Simulation summary

At the PBEsol level, Au6PdIn (space group I4/mmm, tetragonal) shows a density of states within about 0.2 eV of the Fermi level of 0.313 states/eV per atom, a shear modulus (Hill average) of 33.60 GPa, a Young's modulus (Hill average) of 94.36 GPa, an elastic constant C11 of 193.8 GPa, an elastic constant C12 of 159.9 GPa and an elastic constant C13 of 144.8 GPa.
At the r²SCAN level, Al2GaBAs4 (space group R3m, rhombohedral) shows a lowest optical phonon at the zone centre (negative if imaginary) of 59.07 cm⁻¹.
According to LDA, MgKRbH4 (space group I4mm, tetragonal) (remark: doubtful) has a hole mass (harmonic mean over directions) of 0.995 m_e.
At the PBEsol level, Pd3Fe (space group I4/mmm, tetragonal) shows a formation energy of -0.1 eV per atom. As measured, Pd3Fe (Pm-3m) has a formation enthalpy of -63.99 kJ/mol (high-temperature direct synthesis calorimetry).
According to r²SCAN-L, Zn3CdS4 (space group Amm2, orthorhombic) has a volume of 21 Å³ per atom.
According to SevenNet-0 (machine-learned potential), Ti3N (space group R-3c, rhombohedral) has a volume of 14 Å³ per atom.
According to PET-MAD-S 1.6 (machine-learned potential), K2SrMgP2 (space group P-4m2) has a formation energy of -0.8 eV per atom.
At the r²SCAN level, RbLiGeF6 (space group P312) shows a lattice constant a of 5.132 Å, a lattice constant c of 6.080 Å, a density of 3.341 g/cm³, a mean distance to the nearest neighbour of 1.940 Å, a shortest distance from Li to its first shell of neighbours of 2.030 Å and a longest distance from Li to its first shell of neighbours of 2.030 Å.
According to PBEsol, Cu4Ag5 (space group I4/mmm, tetragonal) (remark: without LO-TO splitting) has a highest zone-center phonon of 194 cm⁻¹.
At the PET-OMat-S (machine-learned potential) level, Ge2Si (space group P3m1, trigonal) (-1.5% biaxial strain in the (0001) plane) shows a volume of 22 Å³ per atom.
At the LDA level, VTaCN (space group P31m) shows a density of states within about 0.4 eV of the Fermi level of 0.461 states/eV per atom.
At the r²SCAN level, hexagonal zirconium(II) oxide (remark: without LO-TO splitting) shows a highest zone-center phonon of 529 cm⁻¹.
According to PET-MAD-S 1.6 (machine-learned potential), theta-aluminum(III) oxide (space group C2/m, monoclinic) (-1% biaxial strain in the (001) plane) has an energy relative to the unstrained cell of 2.402 meV/atom and a mean in-plane stress, positive in tension of -4.210 GPa.
At the PET-OMAD-S (machine-learned potential) level, Ru2MoWTa4 (space group Amm2, orthorhombic) shows a bulk modulus of 243 GPa.
At the PBEsol level, NbCd2Ag (space group P4/mmm) shows a phonon-limited resistivity at 300 K of 15 μΩ cm.
According to LDA (VWN), AlCuNi2 (space group Pmmm, orthorhombic) has a density of states within about 0.2 eV of the Fermi level of 0.362 states/eV per atom and a mean Fermi velocity of 5.262 10⁵ m/s.
At the TPSSh level, PbRb2O3 (space group Cmc21, orthorhombic) shows a calculated smallest direct gap of 2.484 eV.
At the r²SCAN level, Zr2GeN (space group P63/mmc, hexagonal) shows a resistivity from phonons at 300 K (in the basal plane) of 20.19 μΩ cm, a resistivity from phonons at 300 K (along c) of 45.48 μΩ cm, an electron-phonon coupling constant λ of 0.665 and an electrons' mean free path at 300 K of 4.789 nm.
At the r²SCAN level, InCd3 (space group Pm-3m, cubic) shows a lowest optical phonon at the zone centre (negative if imaginary) of 56.68 cm⁻¹.
According to vdW-DF-cx+U, Zr2FeLiO6 (space group R3, rhombohedral) has a magnetic moment of 0.5 μB per atom.
According to PBEsol, HfGeO4 (space group C2/m) has a shear modulus (Hill average) of 33.30 GPa, a Young's modulus (Hill average) of 93.02 GPa, a Poisson's ratio (Hill average) of 0.397, a longitudinal speed of sound in a polycrystal of 5.336 km/s and a transverse speed of sound in a polycrystal of 2.210 km/s.
According to r²SCAN+rVV10, TiHf2Te6 (space group R-3, rhombohedral) (remark: without LO-TO splitting) has a highest zone-center phonon of 218 cm⁻¹.
According to PBEsol, Bi2Zn2Ca (space group C2/m, monoclinic) has a lattice constant a of 7.853 Å, a lattice constant b of 4.542 Å, a lattice constant c of 7.482 Å, a density of 7.328 g/cm³, a mean distance to the nearest neighbour of 2.860 Å and a mean distance from Ca to its 6 nearest neighbours of 3.226 Å.
According to r²SCAN+SOC, GdTeF (space group P4/nmm, tetragonal) has a magnetic moment of 2.3 μB per atom.